Computed values

[r2SCAN meta-GGA] Al₃PAs₂ in I4̄m2, tetragonal, under biaxial strain of +0.8% in the (110) plane (remark: without LO-TO splitting): ω_max(Γ) = 432 cm⁻¹
[DFT (PBEsol)] Ba₃NiO₄ in I4/mmm, tetragonal (remark: without LO-TO splitting): ω_max(Γ) = 589 cm⁻¹
[r2SCAN meta-GGA] GaAl3N4 in Amm2, -1.5% biaxial strain in the (001) plane: computed Eg (direct) = 3.895 eV [measured: GaAl3N4 (alloy, P63mc): band gap = 5.2 eV (film, doped, 295 K, photoluminescence)]
[r2SCAN meta-GGA] Mg₂Pd in I4/mmm, tetragonal, fixed Ti₂Pd cell: ρλ figure of merit for basal-plane transport = 8.822 10⁻¹⁶ Ω m², ρλ along the c-axis = 12.71 10⁻¹⁶ Ω m²
[rVV10] TeSe₂ in C2/m, monoclinic, [001] axis strained uniaxially by +2%: lowest q = 0 optical phonon frequency ν_opt (minus sign if imaginary) = -72.06 cm⁻¹
[DFT (PBEsol)] K₂CdTe₂ in Ibam, orthorhombic: ΔHf = -0.8 eV/atom
[SevenNet-l3i5 (machine-learned potential)] La₂OSeF₂ in R3̄m, rhombohedral: bulk modulus B0 = 89 GPa
[HSE06 hybrid DFT] HfMoSn₂S₈ in C2/m, monoclinic, under biaxial strain of -0.75% in the (010) plane: density of electronic states g(E) within roughly 0.4 eV on either side of the Fermi level = 0.232 states/eV per atom, strain-induced change in total energy = 0.846 meV atom⁻¹, half-trace of the in-plane stress tensor (compression negative) = -0.748 GPa
[vdW-DF2] BeGaB in F4̄3m, cubic: lowest q = 0 optical phonon frequency ν_opt (minus sign if imaginary) = 304.6 cm⁻¹
[r2SCAN meta-GGA] CaAlYZn in P4mm: computed band-gap energy = 0.0 eV
[rVV10] AuTlI₃Br in Cc, monoclinic: computed band-gap energy = 0.2 eV
[SOGGA] tellurium dioxide (TeO₂) in Fdd2, orthorhombic: mean atomic volume = 15 Å3/atom [measured: TeO2 (P41212): volume = 14.70 Å³/atom (diffraction)]
[PET-OMat-S (machine-learned potential)] Ti₃Si₄C₇ in R3m, rhombohedral, under biaxial strain of -1% in the (101̄0) plane: mean atomic volume = 12 Å3/atom
[MACE-MPA-0 (machine-learned potential)] MgGa₂TiO₆ in R3, rhombohedral: lowest q = 0 optical phonon frequency ν_opt (minus sign if imaginary) = 137.9 cm⁻¹
[PBEsol on HSE06 bands + spin-orbit coupling] SnZnS₂ in R3m, rhombohedral: electron mobility (directional average, 300 K) = 22.72 cm² V⁻¹ s⁻¹, basal-plane electron mobility at 300 K = 28.97 cm² V⁻¹ s⁻¹, electron mobility parallel to c at 300 K = 10.22 cm² V⁻¹ s⁻¹, μn (∥ strain plane, avg., 300 K) = 28.97 cm² V⁻¹ s⁻¹, electron mobility perpendicular to the strained plane at 300 K = 10.22 cm² V⁻¹ s⁻¹, directionally averaged hole mobility at 300 K = 36.94 cm² V⁻¹ s⁻¹
[TM] LiAg3I4 in I-42m, +3% biaxial strain in the (001) plane, other dimensions held: computed band-gap energy = 2.0 eV